Computed values

When V5Te2 (I4/mmm) is calculated with OFR2, the calculated band gap is 0.0 eV. When La2MoO6 (I-42m) is calculated with hybrid DFT (HSE06), the calculated band gap is 4.9 eV. In the lab, it shows a band gap of 3.65 eV (powder, absorption edge from reflection spectrum).